## Pb5ZnS3Te3 (P3m1, trigonal)
r²SCAN results
mean atomic volume: 29.4 Å³ per atom

## RuMo4Ni (P3m1), at 7.5 GPa
r²SCAN results
mean atomic volume: 14.3 Å³ per atom

## NaNCO (R3m), -1.2% biaxial strain in the (0001) plane
LDA results
mean atomic volume: 12.7 Å³ per atom
experimental value: unstrained NaNCO (R3m): volume 13.93 Å³/atom (diffraction)

## CaAuGa6 (P4/mmm, tetragonal)
PET-OMat-S (machine-learned potential) results
mean atomic volume: 20.6 Å³ per atom

## ZnS (Pm-3m)
LDA results
mean atomic volume: 15.0 Å³ per atom
experimental value: ZnS (4-layer polytype, P63mc): volume 19.81 Å³/atom (diffraction)

## Co2Ir4GaAl (P4/mmm, tetragonal)
LDA results
mean atomic volume: 12.8 Å³ per atom

## CoRh2Se2S2 (Imma, orthorhombic)
PET-OMAD-S (machine-learned potential) results
mean atomic volume: 16.6 Å³ per atom

## SOI2 (P21/c, monoclinic), under an applied pressure of 1 GPa
rev-vdW-DF2 results
mean atomic volume: 27.6 Å³ per atom

## Cd5Zn2Se7 (R3m), +1.5% biaxial strain in the (0001) plane
HSE06 results
mean atomic volume: 27.8 Å³ per atom

## Ti2CuAl2 (I4mm, tetragonal)
PBEsol results
mean atomic volume: 14.7 Å³ per atom

## Sc2FeIr2CoAl2 (P-4m2, tetragonal)
PBEsol results
mean atomic volume: 13.9 Å³ per atom

## Fe6Pt5Ni (Immm, orthorhombic)
SevenNet-0 (machine-learned potential) results
mean atomic volume: 13.5 Å³ per atom